Computed values

| Formula | Symmetry | System | Functional | Remark | Result | expt. |
|---|---|---|---|---|---|---|
| BeTe2Zn | I-42d | - | WC | - | calculated minimum direct band gap 2.193 eV | - |
| AuBrCs2I2Rb2 | Cmmm | - | PET-MAD-S 1.6+D3(BJ) (machine-learned potential) | - | G_Hill 5.77 GPa; Young's modulus E in the Hill approximation 14.70 GPa; highest Γ-point phonon frequency of the simulation cell 92.23 cm^-1; mixing energy relative to Cs2Rb2AuBr3 and Cs2Rb2AuI3 in the Cmmm structure 7.801 meV atom⁻¹; Poisson's ratio (Voigt–Reuss–Hill average) 0.274; isotropic aggregate VP 2.117 km/s | - |
| Ta2GaB | P63/mmc | - | PET-OMat-S (machine-learned potential) | - | atomic volume 15.2 A^3/atom | - |
| low quartz (O2Si) | - | under +4.5% shear between [1-100] and [0001] | HSE06+BSE | - | ground-state direct-exciton binding energy 1.224 eV; refractive index at 589 nm including excitonic effects 1.599 | unstrained O2Si (quartz, P3121): refractive index 1.544 (optical frequencies); unstrained O2Si (α-quartz, P3121): exciton binding energy 0.6 eV (single crystal, approximate, absorption edge minus first exciton peak) |
| HfTi2S3Se2Te | Cm | - | rVV10 | - | formation enthalpy -1.26 eV per atom | - |
| F5KTi | Immm | - | r²SCAN | doubtful: two programs disagree under PBEsol | total (electronic + ionic) dielectric constant 14.7 | - |
| TiAl2 | Cmmm | - | HSE | - | atomic volume 15.7 A^3/atom | volume 16.09 Å³/atom (diffraction) |
| ordered In0.25Al0.75As | P-43m | - | BLYP | - | atomic volume 26.0 A^3/atom | - |
| Cs2PdS2 | Immm | - | r²SCAN | - | atomic volume 29.4 A^3/atom | - |
| ordered GaSe0.5S0.5 | P3m1 | +1.5% uniaxial deformation along [1-100] | HSE06+D3(BJ) | - | calculated minimum direct band gap 2.051 eV; energy relative to the unstrained structure 1.618 meV atom⁻¹; uniaxial tensile stress (negative in compression) 1.555 GPa | - |
| h-BN | P63/mmc | +0.5% uniaxial deformation along [11-20] | rev-vdW-DF2 | without LO-TO splitting | highest phonon wavenumber at q = 0 (without LO–TO splitting) 1333 cm^-1 | unstrained BN (hexagonal, AA' stacking, P63/mmc): highest zone-centre phonon 1366 cm⁻¹ (Raman spectroscopy) |
| AsCs2F6Rb | Fm-3m | +1.6% uniaxial deformation along [110] | GGA-PBEsol | - | calculated minimum direct band gap 4.479 eV | - |